First-principles data

PBE run on Ru (Fm-3m) finished: average DOS within approximately ±0.4 eV of the Fermi level = 1.144 states/eV per atom
PBE run on NbMo₂B₆ (R3̄m) finished: average DOS within approximately ±0.4 eV of the Fermi level = 0.390 states/eV per atom, modulus of rigidity (Hill average) = 166.5 GPa, VRH Young's modulus = 419.7 GPa, max. Γ phonon freq. (computed cell) = 868.4 1/cm, formation energy referenced to the P6/mmm phases of NbB₂ and MoB₂ = -10.18 meV per atom, Poisson's ratio νH in the Hill approximation = 0.260
PBEsol run on Mg₂AgRh (Fm3̄m) finished: average DOS within approximately ±0.4 eV of the Fermi level = 0.382 states/eV per atom, max. Γ phonon freq. (computed cell) = 292.4 1/cm, formation energy referenced to the Pm3̄m phases of MgRh and MgAg = -22.85 meV per atom
PBEsol run on body-centered cubic lithium, b.c.c. input cell finished: average DOS within approximately ±0.4 eV of the Fermi level = 0.483 states/eV per atom, modulus of rigidity (Hill average) = 4.18 GPa, VRH Young's modulus = 11.36 GPa, second-order elastic constant C11 = 14.50 GPa, second-order elastic constant C12 = 13.05 GPa, second-order elastic constant C44 = 10.71 GPa [measured: shear modulus 4.24 GPa (bcc, 298 K), Young's modulus 11.7 GPa (bcc), C11 13.42 GPa (bcc, single crystal, 298 K), C12 11.3 GPa (single crystal), C44 8.8 GPa (bcc, 298 K)]